Simulation summary

Calculations on Ba2GeSe3 [P31, no. 144] with r²SCAN yield a volume of 34.2 Å³/atom.
Calculations on Mg8Ag15TlGe8Se32 [P2, no. 3] with HSEsol yield a volume of 25.4 Å³/atom.
With r2SCAN+rVV10, we obtain for ordered TaGa2.5Al0.5 [I-4m2, no. 119] a volume of 15.5 Å³/atom.
With r²SCAN, we obtain for Na2SnP2O8 [P-3, no. 147] a volume of 13.3 Å³/atom.
Calculations on Zn4Fe2O7 [P21/m] with r2SCAN+U yield a volume of 20.2 Å³/atom.
With r2SCAN+rVV10, we obtain for Hf2InGeTe2 [P63/mmc, no. 194] a volume of 25.4 Å³/atom.
When Pb3Bi2S6 (Cmcm) is measured, the volume is 25.89 Å³/atom (diffraction). With r2SCAN+rVV10, we obtain for Pb3Bi2S6 [R-3m] a volume of 26.2 Å³/atom.
With r2SCAN+rVV10, we obtain for Bi8W44Zr8Cs [P4/mmm, no. 123] a volume of 20.3 Å³/atom.
With r2SCAN+rVV10, we obtain for TlGeCl3 [P212121] a volume of 28.3 Å³/atom.
Calculations on NiBiF6 [P-1, no. 2] with r²SCAN yield a volume of 14.4 Å³/atom.
With r²SCAN, we obtain for HfAu2 [I4/mmm] (no spin) a volume of 18.4 Å³/atom.
Calculations on Al4Be3O9 [P1, no. 1] with HSE yield a volume of 8.1 Å³/atom.
In experiments on Mn5Si2 (P41212), the volume is 12.35 Å³/atom (diffraction). With r²SCAN, we obtain for Mn5Si2 [Ibam, no. 72] a volume of 12.9 Å³/atom.
With HSE, we obtain for PdMo2O8 [Pnnm] a volume of 16.0 Å³/atom.
With r²SCAN, we obtain for AlFe4Th4Si3 [P4mm, no. 99] a volume of 19.6 Å³/atom.
With r2SCAN+rVV10, we obtain for RuTeSe [R-3, no. 148] (nonmagnetic calculation) a volume of 19.9 Å³/atom.
With r²SCAN, we obtain for Sc2Mo3O12 (scandium molybdate) [P2/c, no. 13] a volume of 12.1 Å³/atom.
With r2SCAN+rVV10, we obtain for Mg5Ca3F16 [P2/c, no. 13] a volume of 11.8 Å³/atom.
Calculations on TiP2 [I4/mcm] with r²SCAN yield a volume of 15.1 Å³/atom.
Measurements on TiO2 (Pbca) find a volume of 10.72 Å³/atom (diffraction). Calculations on titanium dioxide-OI with r²SCAN yield a volume of 9.6 Å³/atom.
Calculations on BeReLaB3 [Cmmm, no. 65] with r²SCAN yield a volume of 12.0 Å³/atom.
When Re2Cd2O7 (Fd-3m) is measured, the volume is 12.13 Å³/atom (diffraction). With r2SCAN+rVV10, we obtain for cubic pyrochlore Re2Cd2O7 a volume of 12.1 Å³/atom.
In experiments on Cu2Se (F-43m), the volume is 16.60 Å³/atom (diffraction). With r²SCAN, we obtain for Cu2Se (copper(I) selenide) [P-1, no. 2] a volume of 16.8 Å³/atom.
With HSE, we obtain for ordered K0.5Li0.5SnOF3 [Pnma, no. 62] a volume of 14.9 Å³/atom.
In experiments on DyTaO4 (P2/c), the volume is 12.36 Å³/atom (diffraction). Calculations on M'-dysprosium tantalate with r²SCAN yield a volume of 12.2 Å³/atom.
With GGA-PBEsol, we obtain for Sn3Ti4CaO12 [P-1, no. 2] a volume of 14.0 Å³/atom.
Calculations on SrPbAl4O14B4 [P-1, no. 2] with r²SCAN yield a volume of 12.7 Å³/atom.
Calculations on HgPt6Pd2BaSi8 [P1, no. 1] with GGA-PBEsol yield a volume of 17.8 Å³/atom.
Calculations on Be2SrP2 [P-3m1, no. 164] with r2SCAN+rVV10 yield a volume of 17.3 Å³/atom.
Calculations on thortveitite-type scandium pyrogermanate with r²SCAN yield a volume of 12.5 Å³/atom.
Calculations on Pd8GeS [P-4] with r2SCAN+rVV10 yield a volume of 14.9 Å³/atom.
Calculations on Cs16TlAg8Bi7Br48 [Fm-3m] with HSEsol yield a volume of 34.9 Å³/atom.